DFT results

Calculations on C7H10Al3FNO12P3 (#2) with r2SCAN+rVV10 yield an effective mass of holes at 6° to the b-axis of 26 mₑ.

Calculations on Mo2Ca2Sr3BaO12 (#160) with r²SCAN yield a hole eff. mass (ab plane) of 2.4 mₑ and a hole eff. mass (c direction) of 2.7 mₑ.

Calculations on TiSc3Rb3S8 (#166) with r2SCAN+rVV10 yield a hole eff. mass (ab plane) of 0.46 mₑ and a hole eff. mass (c direction) of 14 mₑ.

In experiments on ZnP2 (P21/c), the hole mass is 4.27 m_e (along a, exciton reflectivity and transmission spectra). With r²SCAN, we obtain for alpha-zinc diphosphide a hole eff. mass (ab plane) of 0.84 mₑ and a hole eff. mass (c direction) of 0.39 mₑ.

With r2SCAN+rVV10, we obtain for BiGaKH (#156) a hole eff. mass (ab plane) of 0.23 mₑ and a hole eff. mass (c direction) of 5.3 mₑ.

Calculations on NpTmBaO6 (#163) with r²SCAN yield a hole eff. mass (ab plane) of 5.7 mₑ and a hole eff. mass (c direction) of 3.0 mₑ.

Calculations on Bi2ErK3S6 (#12) with r2SCAN+rVV10 yield a hole effective mass along the b axis of 0.64 mₑ and a m*h,a of 0.68 mₑ.

With r²SCAN, we obtain for Pr2H4S (#166) a hole eff. mass (ab plane) of 0.13 mₑ and a hole eff. mass (c direction) of 2.0 mₑ.

With r2SCAN+U, we obtain for Ca2MoF8 (C2/m) a hole mass 2° off the a-axis of 5.7 mₑ and a hole effective mass along the b axis of 6.0 mₑ.

With r2SCAN+rVV10, we obtain for PSeS3 (#14) a hole mass 2° off the a-axis of 1.1 mₑ, a m* of holes at 2° from the normal to (001) of 2.6 mₑ and a hole effective mass along the b axis of 2.9 mₑ.

Calculations on OsBaF6 (#148) with r²SCAN yield a hole eff. mass (ab plane) of 17 mₑ and a hole eff. mass (c direction) of 30 mₑ.

With r²SCAN, we obtain for CsRbCdF4 (I4mm) a hole eff. mass (ab plane) of 1.5 mₑ.

Calculations on PuYNa2O6 (#146) with r²SCAN yield a hole eff. mass (ab plane) of 4.3 mₑ and a hole eff. mass (c direction) of 3.8 mₑ.

Calculations on AlNa4SbO6 (#5) with r²SCAN yield a hole effective mass at 9° from [10−1] of 8.0 mₑ, a hole effective mass at 14° from [101] of 11 mₑ and a hole effective mass along the b axis of 15 mₑ.

Calculations on BiMnF5 (C2/c) with r2SCAN+U yield a hole effective mass along the b axis of 3.4 mₑ and an effective mass of holes at 2° to the c-axis of 11 mₑ.

Calculations on Ra2CsI5 (#71) with r2SCAN+rVV10 yield a m*h,a of 7.2 mₑ, a hole effective mass along the b axis of 11 mₑ and a hole eff. mass (c direction) of 24 mₑ.

Calculations on UBiLiS4 (#74) with r2SCAN+rVV10 yield a m*h,a of 0.81 mₑ.

Calculations on C20H20CoN6O10 (#2) with r2SCAN+rVV10 yield a hole mass 5° off the a-axis of 50 mₑ.

With r2SCAN+rVV10, we obtain for C5H4NBr3 (#12) a hole effective mass along the b axis of 0.85 mₑ, a m*h,a of 2.2 mₑ and a hole effective mass perpendicular to the ab plane of 7.4 mₑ.

With r²SCAN, we obtain for Np2Li3NaSe6 (#12) a hole eff. mass (c direction) of 1.0 mₑ, a hole effective mass along the b axis of 1.6 mₑ and a hole effective mass perpendicular to the bc plane of 15 mₑ.

Calculations on BaSrAs2 (P-62m) with r2SCAN+rVV10 yield a hole eff. mass (ab plane) of 1.4 mₑ and a hole eff. mass (c direction) of 0.51 mₑ.

With r²SCAN, we obtain for RbGe2N3 (Cmc21) a m*h,a of 0.90 mₑ, a hole eff. mass (c direction) of 2.2 mₑ and a hole effective mass along the b axis of 3.6 mₑ.

With r²SCAN, we obtain for LiCe2ScS5 (Cmc21) a m*h,a of 14 mₑ and a hole eff. mass (c direction) of 27 mₑ.

With r2SCAN+rVV10, we obtain for ZrCs4O4 (#14) a hole effective mass at 3° from [10−1] of 5.4 mₑ, a hole effective mass at 3° from [101] of 9.4 mₑ and a hole effective mass along the b axis of 20 mₑ.

With r²SCAN, we obtain for trigonal lithium potassium sulphate a hole eff. mass (ab plane) of 9.6 mₑ and a hole eff. mass (c direction) of 2.4 mₑ.

Calculations on Sn2MgSrSe4 (#10) with r2SCAN+rVV10 yield an effective mass of holes at 7° to the c-axis of 0.22 mₑ, an effective mass of holes at 7° to the bc-plane normal of 0.34 mₑ and a hole effective mass along the b axis of 0.37 mₑ.

With r2SCAN+U, we obtain for V3Tl2RbF12 (#166) a hole eff. mass (ab plane) of 4.2 mₑ.

Calculations on GaSeI (#29) with r2SCAN+rVV10 yield a hole eff. mass (c direction) of 0.61 mₑ, a m*h,a of 2.7 mₑ and a hole effective mass along the b axis of 5.5 mₑ.

With r²SCAN, we obtain for InLaOSe2 (#39) a hole effective mass along the b axis of 0.89 mₑ, a hole eff. mass (c direction) of 0.97 mₑ and a m*h,a of 5.3 mₑ.

With r2SCAN+rVV10, we obtain for ZnCs2PH (#11) a hole effective mass along the b axis of 1.4 mₑ, a hole effective mass at 18° from [101] of 2.4 mₑ and an effective mass of holes in the [10−1] direction of 4.2 mₑ.

Calculations on LaIrF7 (P21/c) with r²SCAN yield a hole effective mass along the b axis of 9.8 mₑ and a m* of holes at 13° from the normal to (001) of 49 mₑ.

Calculations on Rb3Sm2ErTe6 (C2/m) with r2SCAN+rVV10 yield a m*h,a of 0.38 mₑ, a hole effective mass along the b axis of 0.38 mₑ and a hole effective mass perpendicular to the ab plane of 2.5 mₑ.